DFT results

| formula | symmetry | case | functional | remark | result | measured |
|---|---|---|---|---|---|---|
| HgGeS | - | (11-20)-oriented film, about 9 Å thick, with Pb for the outermost Ge | HSE06 | - | computed minimum direct energy gap 1.302 eV | - |
| SrHN (100) surface | Cmcm | 12.9 Å film | TM | - | computed minimum direct energy gap 0.799 eV | - |
| USbAsO6 | Cm | - | HISS | - | computed minimum direct energy gap 3.599 eV | - |
| TlRb2Br3 (100) surface | Immm | 9.5 Å film | HSE06 | - | computed minimum direct energy gap 4.490 eV | - |
| AlTe | C2/m | - | HSE06@PBE | - | computed minimum direct energy gap 2.282 eV | - |
| CsC2N5 | C2/c | - | HLE17 | - | computed minimum direct energy gap 4.630 eV | - |
| ZrTiO4 | - | (110) film, about 7 Å thick ({100} on the underlying tetragonal axes), with S for the outermost O | HSEsol | - | computed minimum direct energy gap 1.928 eV | - |
| ScNaS2 (11-20) surface | R-3m | 7.4 Å film | HISS | - | computed minimum direct energy gap 3.656 eV | - |
| ZnTeMoO6 | P2_12_12 | 2D form, 1 layer | LDA | - | computed minimum direct energy gap 3.077 eV | - |
| ordered W0.2Mo0.8Se2 | Cm | - | HSE06+D3(BJ) | - | computed minimum direct energy gap 2.004 eV; directionally averaged hole effective mass (harmonic mean) 0.812 m_e | W0.2Mo0.8Se2 (alloy, P63/mmc): smallest direct gap = 1.55 eV (single crystal, 300 K, A exciton transition energy, exciton binding not added, piezoreflectance) |
| PbCa2I6 | P-31m | 2D form, 3 layers | HSE06+D3 | - | computed minimum direct energy gap 4.139 eV | - |
| MgCd3Se3Te | P3m1 | (11-20) surface, 6.5 Å film | r2SCAN | - | computed minimum direct energy gap 2.243 eV | - |
| ZnSn2O3 | Pmn2_1 | 2D form, 1 layer | rVV10 | - | computed minimum direct energy gap 2.178 eV | - |
| In2PSb | Cm | (010) surface, 8.8 Å film | HSE06 | - | computed minimum direct energy gap 1.613 eV | - |
| zinc-blende BePo | - | - | PBEsol | - | computed minimum direct energy gap 1.782 eV | - |
| KTe (11-20) surface | P6_3/mmc | 11.1 Å film | HSE12 | - | computed minimum direct energy gap 1.887 eV | - |
| Pb3SeTe2 (010) surface | Pmmn | 9.5 Å film | SG4 | - | computed minimum direct energy gap 0.872 eV | - |
| TaS2H | R3m | 2D form, 4 layers | TASK | - | computed minimum direct energy gap 2.944 eV | - |
| InP | - | (110)-oriented film, about 10 Å thick, with As for the outermost P | HSE06 | - | computed minimum direct energy gap 1.723 eV | - |
| CdNaSbS3 (110) surface | C2/c | 8.5 Å film | HSE06 | - | computed minimum direct energy gap 1.272 eV | - |
| AlLiP2S6 | C2/c | - | HSEsol | - | computed minimum direct energy gap 3.859 eV | - |
| ThBa2Li2S5 | C2/m | - | HSEsol | - | computed minimum direct energy gap 2.928 eV | - |
| ordered PbS0.75Se0.25 (010) surface | P2_1/m | 8.4 Å film | HSE06 | - | computed minimum direct energy gap 1.987 eV | - |
| HgTlCl3 | Pnma | - | HISS | - | computed minimum direct energy gap 4.078 eV | band gap = 2.74 eV (single crystal, 292 K, optical absorption edge) |
| SnTe2 (110) surface | Pa-3 | 5.3 Å film | HSE06 | - | computed minimum direct energy gap 1.412 eV | - |
| SnCa3Se4 | - | (110)-oriented film, about 12 Å thick ({100} on the underlying cubic axes), with Mg for the outermost Ca | HSE06 | - | computed minimum direct energy gap 1.853 eV | - |
| CuSrSeF | P4/nmm | - | GW (G0W0@PBEsol) | - | computed minimum direct energy gap 2.106 eV | CuSrSeF (P4/nmm): optical gap = 2.8 eV (at an unstated temperature, by optical transmission, on a film) |
| KTl | - | (11-20) film, about 11 Å thick | HISS+SOC | doubtful: the gap is so narrow that the bands may be crossed or inverted | computed minimum direct energy gap 0.118 eV | - |
| MgCa5S6 (010) surface | C2/m | 5.9 Å film | HSE12s | - | computed minimum direct energy gap 2.443 eV | - |
| InSbSe3 | Cmc2_1 | 2D form, 2 layers | HSE06+D3 | - | computed minimum direct energy gap 1.475 eV | bulk InSbSe3 (Pnma): band gap = 0.92 eV (optical measurement) |
| InScS3 | P2_1/m | - | HSE06+D3 | - | computed minimum direct energy gap 2.937 eV; directionally averaged hole effective mass (harmonic mean) 0.707 m_e | - |
| AlBiTe3 | P2_1/m | - | PBEsol | doubtful: the gap is so narrow that the bands may be crossed or inverted | computed minimum direct energy gap 0.150 eV | - |